{"compound": "AgCaAlTe₃", "space_group": "No. 1", "method": "DFT-PBEsol", "atomic volume [Å3/atom]": 30.4}
{"compound": "Rh2PtCuAl4", "space_group": "R-3m", "method": "HISS", "atomic volume [Å3/atom]": 13.3}
{"compound": "Ba₂ZrTiN₄", "space_group": "No. 99", "system": "under biaxial strain of +1.2% in the (001) plane", "method": "LAK", "atomic volume [Å3/atom]": 17.8}
{"compound": "Ti2Ge5C7", "space_group": "R3m", "system": "-2.4% biaxial strain in the (0001) plane", "method": "GFN1-xTB (tight binding)", "atomic volume [Å3/atom]": 11.8}
{"compound": "Zn₆SeSTe₄", "space_group": "No. 23", "system": "under biaxial strain of -1.6% in the (010) plane", "method": "r2SCAN+rVV10", "atomic volume [Å3/atom]": 22.8}
{"compound": "ZrFe2Ga", "space_group": "Fm-3m", "method": "MACE-MPA-0 (machine-learned potential)", "atomic volume [Å3/atom]": 14.3}
{"compound": "B19 WIr", "space_group": "Pmma", "system": "-0.75% biaxial strain in the (100) plane", "experiment": "unstrained WIr (Pmma): volume = 14.78 Å³/atom (diffraction)", "method": "PET-OMat-S (machine-learned potential)", "atomic volume [Å3/atom]": 15.0}
{"compound": "GaAlAsSb", "space_group": "No. 156", "method": "DFT (r2SCAN)", "atomic volume [Å3/atom]": 25.8}
{"compound": "ZrCo4Sn", "space_group": "F-43m", "method": "hybrid DFT (HSE06)", "atomic volume [Å3/atom]": 14.7}
{"compound": "Sc₃Co₆CdIn₂", "space_group": "No. 12", "method": "BEEF-vdW", "atomic volume [Å3/atom]": 15.1}
{"compound": "Ba₃SrZn₄In₄", "space_group": "No. 6", "method": "DFT (r2SCAN)", "atomic volume [Å3/atom]": 28.8}
{"compound": "Ta2CrIr", "space_group": "P4/mmm", "method": "DFT (LDA)", "atomic volume [Å3/atom]": 14.8}
{"compound": "TiNb", "space_group": "Fd-3m", "method": "DFT (LDA)", "atomic volume [Å3/atom]": 16.6}
{"compound": "Cs₂MgPbTe₄", "space_group": "No. 121", "method": "DFT (LDA)", "atomic volume [Å3/atom]": 36.8}
{"compound": "BaMgPdCd", "space_group": "No. 160", "method": "HSEsol", "atomic volume [Å3/atom]": 27.8}
{"compound": "MgInGa₄Se₈", "space_group": "No. 216", "method": "WC", "atomic volume [Å3/atom]": 23.3}